Formula, Symmetry, Case, Method, Remark, Highest optical phonon frequency at Γ [1/cm], measured
NiAs-type aluminum arsenide, -, uniaxial [0001] strain of -1%, PET-OMat-S (machine-learned potential), without LO-TO splitting, 339, "unstrained AlAs (zinc blende, F-43m): highest zone-centre phonon = 363 cm⁻¹ (Raman)"
Ir2SrP2, #154, -, SevenNet-l3i5 (machine-learned potential), without LO-TO splitting, 474, -
Ga2PN, #123, -, r2SCAN, without LO-TO splitting, 393, -
chalcopyrite CdSnAs2, I-42d, -, SG4, without LO-TO splitting, 225, -
1T-titanium disulfide, -, [11-20]–[1-100] shear strain: +2.25%, rVV10, without LO-TO splitting, 349, -
Fe2O5, #12, -, PBEsol, not the ground state; without LO-TO splitting, 764, -
AuSrSb, #187, uniaxial [11-20] strain of +0.8%, MACE-MPA-0 (machine-learned potential), without LO-TO splitting, 142, -
ZnAgPd, #107, -, PBEsol, without LO-TO splitting, 201, -
AlGa2P3, #119, -, r2SCAN, without LO-TO splitting, 454, -
BaSbAs, #11, -, SevenNet-0 (machine-learned potential), without LO-TO splitting, 164, -
CuRbS, #194, -, PET-OMat-S (machine-learned potential), without LO-TO splitting, 208, -
CdLiRbF6, #149, -, PBEsol, without LO-TO splitting, 439, -
AlIn5P4As2, #156, -, r2SCAN, without LO-TO splitting, 458, -
AlInSc2N4, #156, -, HSE06, without LO-TO splitting, 763, -
NaScBa2O4, #123, -, r2SCAN+D3(BJ)-ATM, without LO-TO splitting, 540, -
Cu2ZnSiSe2Te2, Fmm2, +1% uniaxial strain along [001], PBEsol, without LO-TO splitting, 367, -
CuIr2Y2, #71, -, MACE-MPA-0 (machine-learned potential), without LO-TO splitting, 193, -
HgMgTe2, #156, -, HSE06, without LO-TO splitting, 264, -
Ac2O3, P-3m1, -, PBEsol, without LO-TO splitting, 417, -
Sc3Cu3SiSe8, #81, under biaxial strain of -3.6% in the (001) plane, HSE06, without LO-TO splitting, 418, -
Ga3AgSr2, #25, -, PBEsol, without LO-TO splitting, 208, -
D019 Co3W, #194, under biaxial strain of -1% in the (0001) plane, EAM (force field), without LO-TO splitting, 297, -
Cu3CsO2, #164, -, PBEsol, without LO-TO splitting, 626, -
Cd4SSeTe2, #8, -, Stillinger-Weber (force field), without LO-TO splitting, 340, -
LuSrSb, #139, -, MACE-MPA-0 (machine-learned potential), without LO-TO splitting, 111, -
rocksalt hafnium nitride, #225, -, optB88-vdW, without LO-TO splitting, 482, -
Pd2Ca2Si, #71, -, PET-OMAD-S (machine-learned potential), without LO-TO splitting, 339, -
Co2TaMg, #123, "+1.6% biaxial strain in (001), no Poisson relaxation", r2SCAN, without LO-TO splitting, 289, -
Mg2Ca2SiGe, #26, in the unit cell of Sr2Mg2SiGe, MACE-MPA-0 (machine-learned potential), without LO-TO splitting, 231, -
InAl3Bi4, P3m1, -, SevenNet-l3i5 (machine-learned potential), without LO-TO splitting, 205, -
CaSr2O2ClBr, #107, -, MACE-MPA-0 (machine-learned potential), without LO-TO splitting, 531, -
PdTe5, #10, [100]–[010] shear strain: +5.4%, PET-OMAD-S (machine-learned potential), without LO-TO splitting, 164, -